Computed values

We ran DFT (r2SCAN) on zircon-type YVO4 (uniaxially strained by +1% along [001]) (remark: without LO-TO splitting) and found that its maximum zone-center phonon frequency (no LO-TO splitting) is 912 cm^-1. In experiments on unstrained YVO4 (I41/amd), the highest zone-centre phonon is 891 cm⁻¹ (powder, FT-Raman).